Simulation summary

ZrGe2O6 (space group No. 162)
functional: r2SCAN meta-GGA
volume: 10.4 Å³ per atom

rubidium thallium tin iodide (Rb2TlSn3I9) (space group No. 123)
functional: optB86b-vdW
volume: 46.3 Å³ per atom

Th5SbTe4 (space group No. 87)
functional: r2SCAN meta-GGA
volume: 31.7 Å³ per atom

intermetallic Sc2CoCu (space group No. 225)
functional: r2SCAN+rVV10
volume: 16.1 Å³ per atom

B2 TbTl
functional: r2SCAN meta-GGA
volume: 27.0 Å³ per atom
experimental value: volume 26.58 Å³/atom (diffraction)

KLi2PS4 (space group No. 121)
functional: r2SCAN meta-GGA
volume: 21.5 Å³ per atom

lithium cobalt niobium selenide (LiCoNbSe4) (space group No. 156)
functional: r2SCAN meta-GGA
volume: 19.2 Å³ per atom

KPt (space group P63/mmc)
functional: r2SCAN+rVV10
volume: 30.2 Å³ per atom

calcium beryllium boride (CaBeB) (space group No. 187)
functional: r2SCAN+rVV10
volume: 14.8 Å³ per atom

titanium tin carbide (Ti3SnC) (space group No. 221)
functional: DFT (PBEsol)
volume: 14.8 Å³ per atom

Bi4OI (space group No. 164)
functional: r2SCAN+rVV10
volume: 31.4 Å³ per atom

intermetallic Zr6OsBi2 (space group No. 189)
functional: r2SCAN meta-GGA
volume: 22.7 Å³ per atom